Computed values

Q: What does PET-MAD-S 1.6 (machine-learned potential) give for the (112̄0) surface of SnGe₂SeTe₂ (P3m1, no. 156) (6.4 Å film) (remark: doubtful: the cell's symmetry or starting geometry may have kept it from a lower structure)?
A: The specific surface energy is 0.43 J/m2.

Q: What does rigid-ion Morse (force field) give for anatase-type SnO₂?
A: The cell volume per atom is 13.2 Å3/atom.
In the lab, SnO2 (P42/mnm) shows a volume of 11.91 Å³/atom (diffraction).

Task: estimate the LDA result for Cu substituting for Ni (site 2 of 2) in CoNi3Si8 (Pmmm) (1 in 6).
Answer: electronic density of states near the Fermi level (within about 0.4 eV) 0.248 states/eV per atom

Task: estimate the PBEsol+D3(BJ) result for InAl2As2Sb (P3m1) (remark: doubtful: it includes the strain energy of another functional's geometry).
Answer: enthalpy of formation -0.13 eV atom⁻¹

Q: What does GGA-PBEsol give for the (010) surface of PtNiGeSi (P21/m) (3.5 Å film) (remark: doubtful)?
A: The electronic density of states near the Fermi level (within about 0.2 eV) is 0.361 states/eV per atom.

Q: What does r²SCAN give for CoAl (R3̄m, no. 166) (remark: doubtful)?
A: The electronic density of states near the Fermi level (within about 0.4 eV) is 0.364 states/eV per atom.

Q: What does GGA-PBEsol give for the (112̄0) surface of RhCo (P6̄m2, no. 187) (5.2 Å film) (remark: doubtful)?
A: The electronic density of states near the Fermi level (within about 0.2 eV) is 1.451 states/eV per atom and the spin polarization P close to the Fermi level is -38.16 %.

Task: estimate the WC result for the (110) surface of Heusler MnNi2Sb (Fm-3m) (4.2 Å film).
Answer: net spin moment 1.20 μB/atom

Q: What does GGA-PBE give for the (110) surface of AlSb (F4̄3m, no. 216) (11.0 Å film)?
A: The E_vac − E_VBM is 4.83 eV.
As measured, the (110) surface of AlSb (F-43m) has an ionisation energy of 5.15 eV (single crystal, (110) face, photoelectric threshold).

Task: estimate the GGA-PBE result for Ga₃AlSb₄ (Cm, no. 8).
Answer: cell volume per atom 30.0 Å3/atom

Q: What does HSE give for the (110) surface of zinc-blende GaSb (F-43m) (8.6 Å film)?
A: The E_vac − E_CBM is 3.74 eV.
In experiments on the (110) surface of GaSb (F-43m), the electron affinity is 4.06 eV (single crystal, (110) face, photoelectric threshold minus gap).

Q: What does HSE06@PBE give for a free-standing 2D crystal of W₄Se₇S (R3m, no. 160) (1 layer)?
A: The calculated smallest direct gap is 2.046 eV.

Task: estimate the GGA-PBEsol result for a Pd dopant on a Co site (Pd(Co)) in Mo₃CoB₃ (Cmcm, no. 63) (1 in 6).
Answer: electronic density of states near the Fermi level (within about 0.4 eV) 0.455 states/eV per atom

Q: What does r2SCAN+D3(BJ) give for Hf₂ZrSSe₅ (Cm, no. 8)?
A: The B0 is 35 GPa.

Task: estimate the r²SCAN result for the (100) surface of CrB-type CaSi (11.2 Å film) (remark: doubtful: it includes the strain energy of another functional's geometry).
Answer: specific surface energy 1.12 J/m2

Q: What does GGA-PBE give for a neutral W vacancy (site 2 of 2) in TaW2MoSe8 (Pmm2) (24-atom cell, from the pure elements) (remark: doubtful: it includes the strain energy of another functional's geometry)?
A: The E_f is 4.57 eV.